Within DFT-PBEsol, In4P3Sb (No. 121) (remark: without LO-TO splitting) is found to have a highest Γ-point phonon frequency of 319 cm⁻¹.

Ru2CoAl3 (P-3m1) was studied in HSEsol, where its computed VBM–CBM gap equals 0.0 eV.

Within DFT (LDA), Mg3ZnO4 (No. 166) is found to have a computed VBM–CBM gap of 3.6 eV.

MgZr2C (No. 166) was studied in r²SCAN+SOC, where its heat of formation equals -0.6 eV atom⁻¹.

Ta3Nb5AlGaGe2 (No. 1) was studied in DFT-HSE06, where its average DOS within approximately ±0.4 eV of the Fermi level equals 0.494 states/eV per atom and its formation energy referenced to the P422 phases of Ta8AlGaGe2 and Nb8AlGaGe2 equals -3.148 meV atom⁻¹.

Within DFT-PBEsol, Be4SiGe (No. 166) (remark: without LO-TO splitting) is found to have a highest Γ-point phonon frequency of 530 cm⁻¹.

Within DFT-PBEsol, ceria (cerium dioxide) (No. 225) ((111) biaxial strain, ε = +1%) (remark: without LO-TO splitting) is found to have a highest Γ-point phonon frequency of 430 cm⁻¹. Experiment gives unstrained CeO2 (cubic fluorite, Fm-3m) a highest zone-centre phonon of 462 cm⁻¹ (powder, Raman spectroscopy).

Within DFT-HSE06, Ti3Pd (No. 139) (remark: doubtful: it includes the strain energy of another functional's geometry) is found to have a heat of formation of -0.2 eV atom⁻¹.